First-principles data

CoAg (space group Pm-3m) / GGA-PBE / mass per unit volume: 9.566 g/cc / average nearest-neighbor distance: 2.659 Å / a-axis lattice constant: 3.071 Å / shortest interatomic distance involving Ag: 2.659 Å
rhombohedral S1 Se2 Te2 Zn5 (space group R3m), -1.2% uniaxial strain along [11-20] / Stillinger-Weber (force field) / strain energy: 1.261 meV atom⁻¹ / uniaxial stress σ (positive in tension): -1.363 GPa
Mn2ZnTe3 (space group P-3m1), -1% uniaxial strain along [0001] / r²SCAN / density of electronic states g(E) within roughly 0.2 eV on either side of the Fermi level: 0.442 states/eV per atom / spin polarization near the Fermi level: 10.38 % / max. atomic spin moment m_s: 4.181 μ_B
tetragonal Ba2 O6 Pb1 Ti1 (space group P4/mmm) / PBEsol+U / average volume per atom: 14.1 Å^3/atom
orthorhombic Hf2 Na1 O6 Sc1 (space group Pmm2) / GGA-PBE / calculated energy gap: 3.05 eV
NbWS2Te2 (space group P-6m2), -2.4% biaxial strain in the (0001) plane / rev-vdW-DF2 / strain perpendicular to the (0001) plane: 0.959 %
WSSe, sheet, +2% biaxial strain in its plane / Stillinger-Weber (force field) / strain energy: 10.81 meV atom⁻¹ / mean normal membrane stress (tension positive): 2.785 N/m
monoclinic C5 Ge1 Si5 Sn1 (space group Pm) / GGA-PBEsol / density of electronic states g(E) within roughly 0.4 eV on either side of the Fermi level: 0.113 states/eV per atom
hexagonal Re1 S2 Se2 W1 (space group P-6m2), at 6 GPa / DFT-LDA / average volume per atom: 16.9 Å^3/atom
wurtzite ZnSe (space group P63mc) / PW91 / calculated smallest direct gap: 1.256 eV [expt.: band gap = 2.8 eV (wurtzite, 0 K, direct)]
orthorhombic Re1 Ta1 W1 (space group Amm2) / GGA-PBEsol / calculated energy gap: 0.00 eV
tetragonal La1 O4 Ta1 (space group P-4m2) / GGA-PBE (remark: doubtful: it includes the strain energy of another functional's geometry) / heat of formation: -2.86 eV/atom
Mo4S3Te5 (space group Cm) / rVV10 / heat of formation: -0.45 eV/atom
rhombohedral Ga1 In1 O4 Zn1 (space group R3m), +1.6% biaxial strain in the (0001) plane / HSE / calculated energy gap: 2.76 eV [expt.: unstrained Ga1 In1 O4 Zn1 (R-3m): band gap = 3.5 eV (single crystal)]
YTaO4 (space group I-4m2) / vdW-DF2 / average volume per atom: 15.6 Å^3/atom [expt.: YTaO4 (P2/c): volume = 12.25 Å³/atom (diffraction)]
Mg3FeTe4 (space group P-4m2), +3.6% biaxial strain in the (110) plane, other dimensions held / DFT-LDA / max. atomic spin moment m_s: 2.861 μ_B / average in-plane stress (tensile positive): 2.776 GPa
InP (space group P63/mmc) / DFT-LDA / average volume per atom: 20.6 Å^3/atom [expt.: InP (F-43m): volume = 25.27 Å³/atom (diffraction)]
rhombohedral Ge9 Si1 (space group R3m) / GFN1-xTB (tight binding) / elastic stiffness c44: 31.12 GPa / ν_H: 0.286 / estimated Vickers hardness (empirical correlation): 5.217 GPa / polycrystalline P-wave velocity: 4.959 km s⁻¹ / v_t (polycrystal): 2.714 km s⁻¹ / elastic-constant Debye temperature T_D: 311.8 K
orthorhombic Ge1 O2 Sn1 (space group Cmc21), at 2 GPa / DFT-LDA / average volume per atom: 14.6 Å^3/atom
tetragonal Co1 Mn1 O6 Sr2 (space group P4/mmm) / SevenNet-l3i5 (machine-learned potential) / average volume per atom: 11.7 Å^3/atom
cubic Ba2 Cr1 O6 Re1 (space group Fm-3m) / MACE-MPA-0 (machine-learned potential) / bulk elastic modulus: 116 GPa
monoclinic Mo1 Se4 Zr1 (space group P2/m) / rev-vdW-DF2 / average volume per atom: 22.0 Å^3/atom
monoclinic Ni3 Pt1 Si4 (space group Pm), +1.5% uniaxial strain along [010] / CHGNet 0.3.0 (machine-learned potential) / strain energy: 0.467 meV atom⁻¹ / uniaxial stress σ (positive in tension): 0.870 GPa
rock-salt SnSe (space group Fm-3m), -1.2% biaxial strain in the (110) plane / GGA-PBE (remark: without LO-TO splitting) / highest optical phonon frequency at Γ: 30 cm-1